DFT results

r2SCAN+rVV10 predicts that a 2D form of Mo₂S₃Se (No. 11) (1L) (remark: doubtful) has an ionisation energy of 5.79 eV.
DFT-LDA predicts that a neutral Ge monovacancy (site 1 of 2) in GeSi₆ (No. 8) (42-site supercell, μ_Si at the Si-rich limit) (remark: doubtful: it includes the strain energy of another functional's geometry) has an E_f of 3.47 eV.
mBJ predicts that MoW₂Sn₆ (No. 21) (remark: doubtful: the gap is so narrow that the bands may be inverted) has a hole conductivity effective mass (directional harmonic mean) of 0.553 m₀.
DFT (PBEsol) gives the (11-20) surface of CdSiP2 (R3m) (7.8 Å film) an ionisation energy of 5.18 eV.
HSE06@PBE gives a 2D form of 4H-tin disulfide (2 monolayers) a calculated smallest valence-to-conduction band gap at the same k-point of 2.467 eV. Measurements on bulk SnS2 (CdI2 type, P-3m1) find a smallest direct gap of 2.88 eV (single crystal, forbidden direct transitions, optical absorption).
DFT (PBEsol) predicts that the chalcopyrite LGSe(110) surface (6.2 Å slab) has an ionisation energy of 5.93 eV.
PET-OMat-S (machine-learned potential) predicts that a neutral C-on-Ge antisite defect in GeC₇ (No. 215) (64-site supercell, μ_Ge at the Ge-rich limit) has an E_f of -4.98 eV.
r2SCAN+SOC predicts that the (110) surface of OsRhAl2 (Fm-3m) (4.2 Å film) has a work function of 4.82 eV.
DFT (PBE) predicts that the HfSiTe₄(110) surface (No. 36) (7.6 Å slab) has a mean NN distance of 2.681 Å, a slab thickness d between the centres of the outermost atoms of 7.400 Å and a minimum nearest-neighbour distance of 2.503 Å.
HSE03 gives VSe2 (P-3m1) (remark: not the ground state) a calculated electronic band gap of 0.00 eV.
PBE+D4 gives P substituting for Te (site 5 of 6) in a sheet of InSb₃Te₆ (with 8.33% phosphorus) (remark: doubtful) a work function of 4.95 eV.
rev-vdW-DF2 gives a 2D form of nickel gallium sulfide (No. 164) (1L) an E_form of -0.61 eV atom⁻¹.
PET-OMAD-S (machine-learned potential) predicts that the InGaSb₂(112̄0) surface (No. 156) (8.9 Å slab) has a surface energy σ of 0.39 J/m2.
PBE+D3(BJ) predicts that a neutral In-on-Te antisite defect (next to 3 Ga) in InGaTe₂ (No. 187) (32 atoms per supercell) has an average outward displacement of the defect's nearest neighbors of -0.101 Å and a maximum host-atom displacement of 0.153 Å.
DFT (PBE) predicts that the WPdSi(010) surface (No. 62) (5.5 Å slab) has a work function of 4.59 eV.
revPBE gives the (110) surface of zinc-blende GaAs (F-43m) (4.0 Å film) an electron affinity of 3.53 eV. Experiment gives it an electron affinity of 4.07 eV (single crystal, (110) face, photoelectric threshold minus gap).
r2SCAN meta-GGA gives a neutral Nb vacancy in Li2TaNbO6 (R3) (40-atom cell) a total spin magnetic moment of the cell of 5 Bohr magnetons and a largest local magnetic moment (spin contribution) of 0.875 Bohr magnetons.
HSE06+D3(BJ) predicts that the (110) surface of rock-salt CsCl (Fm-3m) (22.5 Å film) has a calculated electronic band gap of 5.34 eV. In the lab, bulk CsCl (Pm-3m) shows a band gap of 8.3 eV.
HSE06 hybrid DFT gives P substituting for S in a sheet of MoSTe (8.33% P) a calculated widest band gap in the vicinity of the Fermi level of 0.825 eV, a calculated energy of the lowest unoccupied state relative to the highest occupied state of 0.716 eV, a total spin magnetic moment of the cell of 1 Bohr magnetons and a largest local magnetic moment (spin contribution) of 0.183 Bohr magnetons.
MACE-MPA-0 (machine-learned potential) predicts that a sheet of Nb2W2Te3Se5 has an E_form of -0.56 eV atom⁻¹.
DFT (PBEsol) gives the (11-20) surface of TaWN2 (P-6m2) (8.7 Å film) a DOS near EF (about ±0.2 eV) of 0.353 states/eV per atom.
MACE-MPA-0 (machine-learned potential) predicts that zirconium ditelluride (No. 164) (remark: doubtful: it includes the strain energy of another functional's geometry) has an E_form of -0.88 eV atom⁻¹. In experiments on it, the formation enthalpy is -294.1 kJ/mol, or -1.016 eV/atom (powder, 298.15 K, fluorine combustion calorimetry).
DFT (PBEsol) predicts that the CsReN₂F₂(001) surface (No. 15) (9.2 Å slab) has an electron affinity of 3.62 eV.
DFT (PBEsol) gives wurtzite-kesterite Ag₂ZnSiS₄ an average volume per atom of 20.2 Å³ per atom.